SevenNet-l3i5 (machine-learned potential) predicts that CuZnP2O7 (C2) has a volume of 11.3 Å3/atom.

PET-MAD-S 1.6 (machine-learned potential) gives HfZrS$_3$ (C2/m, #12) (uniaxial [100] strain of +0.8%) a volume of 20.2 Å3/atom.

DFT (LDA) predicts that Ca3In2O6 (I4/mmm) (at 3 GPa) has a volume of 13.5 Å3/atom.

OFR2 gives Zr6AuSn (Pm-3) a volume of 21.0 Å3/atom.

DFT (LDA) predicts that Cd$_2$Pb (Fm$\bar{3}$m, #225) has a volume of 27.3 Å3/atom.

PET-MAD-S 1.6 (machine-learned potential) predicts that BaAu$_2$Al$_2$ (C2/m, #12) (pressurized to 0.5 GPa) has a volume of 23.1 Å3/atom.

DFT (PBEsol) predicts that IrS$_2$ (P4$_2$/mnm, #136) has a volume of 17.2 Å3/atom. Experiment gives IrS2 (Pnma) a volume of 16.54 Å³/atom (diffraction).

DFT (r2SCAN) gives PbZrF6 (Cmme) a volume of 14.1 Å3/atom.

GFN1-xTB (tight binding) predicts that GeBi$_6$Te$_{10}$ (R$\bar{3}$m, #166) (ε$_{biax}$ = -3.6% in the (0001) plane) has a volume of 28.6 Å3/atom.

DFT (r2SCAN) predicts that Pb3STeSe (C2/m) (-2.4% biaxial strain in the (100) plane) has a volume of 29.5 Å3/atom.

SevenNet-0+D3(BJ) (machine-learned potential) gives Ga$_4$TeS$_3$ (Pm, #6) a volume of 23.6 Å3/atom.

DFT (PBEsol) gives Cu$_2$NiO$_2$ (C2/c, #15) (ferromagnetic alignment) a volume of 12.0 Å3/atom.

DFT (r2SCAN) gives ScTi$_3$Bi$_2$P$_2$ (P3m1, #156) (ordered, space group P3m1, 26% unlike pairs) a volume of 19.7 Å3/atom.

PET-OMAD-S (machine-learned potential) predicts that Bi2Ir2O7 (Fd-3m) (+0.75% biaxial strain in the (111) plane) has a volume of 12.5 Å3/atom.

rev-vdW-DF2 gives PdSBr (C2/m, #12) (ε$_{biax}$ = +3% in the (001) plane) a volume of 23.7 Å3/atom.

DFT (PBEsol) gives NbWFe$_2$Co$_8$ (P$\bar{4}$m2, #115) (ε$_{biax}$ = +2.25% in the (100) plane) a volume of 11.7 Å3/atom.

DFT (PBEsol) gives SrCuAs (I41md) a volume of 21.8 Å3/atom.

DFT (PBEsol) predicts that Sc$_2$In$_2$GaN$_5$ (R3m, #160) has a volume of 11.4 Å3/atom.

DFT (r2SCAN) predicts that Lu$_2$NBi (P4/nmm, #129) (pressurized to 2 GPa) has a volume of 21.3 Å3/atom.

optPBE-vdW gives ZnAl2GeN4 (I-42m) a volume of 11.2 Å3/atom.

MACE-MPA-0 (machine-learned potential) gives Hf$_2$CoCu$_3$Al$_2$ (P3m1, #156) (uniaxial [11$\bar{2}$0] strain of -0.8%) a volume of 15.0 Å3/atom.

PET-MAD-S 1.6 (machine-learned potential) gives RaSr$_2$Hg$_6$As$_6$ (P$\bar{3}$1m, #162) a volume of 27.7 Å3/atom.

PET-OMAD-S (machine-learned potential) predicts that SiO2 (P212121) has a volume of 14.9 Å3/atom. As measured, SiO2 (P3221) has a volume of 12.56 Å³/atom (diffraction).

SevenNet-l3i5 (machine-learned potential) predicts that MgHg$_3$Se$_4$ (Fmm2, #42) has a volume of 30.1 Å3/atom.

DFT (PBEsol) predicts that Li10Zn4O9 (P42/nmc) has a volume of 9.4 Å3/atom.

CHGNet 0.3.0 (machine-learned potential) gives B$_6$As$_5$Sb (Cm, #8) (ε$_{biax}$ = +2% in the (001) plane) a volume of 15.1 Å3/atom.

DFT (LDA) predicts that TlSe-type TlInTe$_2$ has a volume of 30.8 Å3/atom. Experiment gives TlInTe2 (I4/mcm) a volume of 32.28 Å³/atom (diffraction).

DFT (r2SCAN) gives Rb$_2$In$_2$PbSn (P4mm, #99) a volume of 36.8 Å3/atom.

r2SCAN+D3(BJ) predicts that ReW$_3$S$_4$Te$_4$ (Pm, #6) has a volume of 21.8 Å3/atom.

r2SCAN+D3(BJ)-ATM predicts that Hf$_3$Ru$_4$Zn (R$\bar{3}$m, #166) has a volume of 15.8 Å3/atom.

MACE-MPA-0 (machine-learned potential) gives TiNb$_9$ (P4/mmm, #123) a volume of 18.2 Å3/atom.

PET-OMat-S (machine-learned potential) gives IrPd5 (C2/m) a volume of 15.1 Å3/atom.